Calculated properties

PET-OMAD-S (machine-learned potential) run on Ta3CP2 (R32, rhombohedral) finished: polycrystalline shear modulus in the Voigt-Reuss-Hill approximation = 116.8 GPa, Young's modulus E in the Hill approximation = 299.7 GPa, maximum zone-centre vibrational frequency of the computational cell = 442.1 cm-1, mixing energy relative to TaP and TaC in the P-6m2 structure = 130.1 meV atom⁻¹
r2SCAN+D3(BJ)-ATM run on AuAsO3 (C2/c, monoclinic) (remark: doubtful: it includes the strain energy of another functional's geometry) finished: formation energy = -0.71 eV per atom
r2SCAN run on ZrNb2CN2 (C2/m, monoclinic), Sc(Zr), substituted fraction x = 1/5 finished: lattice parameter a = 5.518 Å, b = 9.498 Å, cell parameter along the c axis = 3.189 Å, average nearest-neighbor distance at the 6-coordinate dopant site = 2.251 Å, relative variation of the volume per atom = -0.596 %
PBE+D3(BJ) run on C2As2Te (P-3m1, trigonal), 2D form, 1 layer thick finished: cleavage energy E_cl = 0.73 J/m2
PBE0 run on In3P2As (Imm2, orthorhombic) finished: calculated band-gap energy = 1.59 eV
r2SCAN+D3(BJ) run on Na (P63/mmc), (0001) surface, 15.5 Å film finished: surface formation energy = 0.29 J/m2 [measured: Na (bcc, Im-3m): mean surface energy = 0.273 J/m² (polycrystal, ultrasonic measurement)]
HSE06@PBE run on CuPt-ordered Ga2PAs (R3m), (11-20) surface, 3.9 Å film finished: calculated band-gap energy = 2.38 eV [measured: bulk Ga2PAs (alloy, F-43m): band gap = 2.0 eV (300 K)]
SevenNet-0 (machine-learned potential) run on CdS (I-4m2), neutral Cd vacancy, under -0.5% of biaxial strain in the (001) plane, 32-atom cell, S-rich finished: formation energy E_f = 2.31 eV
r2SCAN run on Cd2Zn3S4Se(11-20) surface (R3m, rhombohedral), slab thickness = 4.0 Å finished: IP = 6.21 eV
LDA run on LaY3Se4 (Pm-3m, cubic) finished: V/N = 23.7 Å3/atom
PBEsol run on Y2GeSiO7 (Cm, monoclinic), V(Y)^0, 33-site supercell, all Δμ = 0 relative to the elemental phases finished: formation energy E_f = 14.94 eV
PBE run on SnBiSbTe4 (R3m), sheet, 1 layer (remark: doubtful: it includes the strain energy of another functional's geometry) finished: formation energy = -0.21 eV per atom